Calculated properties

We ran r²SCAN on GaCu2Ca2 in Immm, orthorhombic and found that its cell volume per atom is 20 A^3/atom. We ran r²SCAN on calcio-olivine (Ca2SiO4) and found that its cell volume per atom is 14 A^3/atom. As measured, it has a volume of 13.81 Å³/atom (diffraction). We ran HSE on TlI7 in P-1, triclinic and found that its computed energy band gap is 1.6 eV. When FeCo3O8 in Immm, orthorhombic is calculated with r²SCAN, the cell volume per atom is 9 A^3/atom. We ran r2SCAN+rVV10 on Ni3MnGe2 in P6_3/mmc, hexagonal and found that its largest atomic magnetic moment is 3.81 μB, its μ_0M_s is 0.00 T, its absolute value of the spin polarization at E_F is 0.00 % and its E(lowest non-FM order) − E(FM) is -19 meV per magnetic atom. When HgCuAgGeTe4 in I-4, tetragonal is calculated with r²SCAN, the bulk modulus K is 47 GPa. We ran r2SCAN+rVV10 on the (010) surface of Ag3AsS4 in Pmn21 and found that its CBM depth below vacuum (semi-local functional) is 4.87 eV and its ionization potential (semilocal DFT) is 5.82 eV. We ran r2SCAN0 on Sn8Ge7MoF48 in Fmmm, orthorhombic and found that its cell volume per atom is 18 A^3/atom.